formula & symmetry & case & experimental value & functional & volume [Å³ per atom] \\
\hline
Mo2ZrN3 & P-3m1 & biaxial ε∥ = -2%, (0001) plane & - & PET-MAD-S 1.6 (machine-learned potential) & 10 \\
MgZn5O6 & Cm & uniaxial [001] strain of +3.6% & - & rigid-ion Morse (force field) & 12 \\
Cs2PbSnBr6 & P4/mmm & - & - & PBEsol & 41 \\
D03 Cr3Al & - & - & - & SevenNet-0 (machine-learned potential) & 12 \\
ZrSn2Se6 & C2/m & - & - & rev-vdW-DF2 & 26 \\
CsCl-type CoFe & - & - & volume = 11.66 Å³/atom (diffraction) & rSCAN & 11 \\
TiO2 & P6_3/mmc & - & TiO2 (P42/mnm): volume = 10.39 Å³/atom (300 K, diffraction) & LDA & 24 \\
HfZrTi2O8 & I-4m2 & - & - & PBE & 12 \\
ScNbO4 & P-4m2 & pressure: 8 GPa & - & PBE & 10 \\
InGaSb2 & P3m1 & -3% biaxial strain in the (0001) plane & - & PET-OMat-S (machine-learned potential) & 32 \\
Al2SeS & P-6m2 & biaxial ε∥ = -2.25%, (0001) plane & - & PBE+D3(BJ) & 22 \\
LiCuO2 & C2/m & pressure: 5 GPa & - & PET-OMAD-S+D3(BJ) (machine-learned potential) & 8 \\
SnHf3O8 & P3m1 & - & - & PBEsol & 30 \\
Nb4S5Se3 & P3m1 & biaxial ε∥ = +2%, (0001) plane & - & PBE+D3(BJ) & 20 \\
HfGeO4 & Pmmn & - & HfGeO4 (I41/a): volume = 10.34 Å³/atom (diffraction) & PBE & 12 \\
BaNaZn2Ge2 & P-6m2 & - & - & PBE & 24 \\